Calculated properties

magnesium monosulfide (space group P6_3mc) by PET-OMat-S (machine-learned potential) -> mean atomic volume 23.1 Å³ per atom; vs experiment: MgS (Fm-3m): volume = 17.61 Å³/atom (diffraction)
fcc lanthanum metal (space group Fm-3m) by r²SCAN -> mean atomic volume 37.2 Å³ per atom; vs experiment: volume = 37.30 Å³/atom (diffraction)
BaFe2Al9 (space group P6/mmm), neutral O interstitial, 24-atom cell, from the pure elements by r²SCAN (remark: doubtful) -> defect formation enthalpy ΔHf -1.41 eV
ScInN2 (space group R-3m), (11-20) surface, 8.1 Å film by PET-OMat-S (machine-learned potential) -> surface energy 1.96 J m-2
MoSTe (space group R3m) by DFT-LDA -> calculated energy band gap 0.31 eV
lithium lanthanum cadmium phosphide LiLaCdP2 (space group Pmmm) by r²SCAN -> density of states within about 0.4 eV of the Fermi energy 0.266 states/eV per atom
NaSSbSe (space group R3m), (11-20) surface, t_film = 10.2 Å by HSE06@PBE -> conduction band minimum below the vacuum level 3.46 eV
intermetallic PtNi2, slab model of the (110) surface, film thickness ~8 Å, {100}-oriented with respect to the parent cubic axes, Pd in place of the outermost Pt by GGA-PBEsol -> density of states within about 0.2 eV of the Fermi energy 1.696 states/eV per atom, DOS spin polarization near EF -67.64 %, largest on-site spin moment 0.758 μ_B
intermetallic ScHf5 (space group P-62m), (10-10) surface, t_film = 14.3 Å by r²SCAN -> work function Φ 3.25 eV
sinoite (disilicon dinitride oxide), (110) surface, t_film = 9.4 Å by RPBE -> calculated lowest direct band-gap energy E_dir 3.790 eV
ordered Sb2Se1.5Te1.5 (space group Pm), two-dimensional crystal, number of layers: 1 by SevenNet-0+D3(BJ) (machine-learned potential) -> ΔEf -0.12 eV atom⁻¹
Ge3Si2C (space group P3m1), As substituting for Ge (next to 3 Ge and 1 Si), 1 in 12 by GGA-PBE -> density of states within about 0.4 eV of the Fermi energy 0.139 states/eV per atom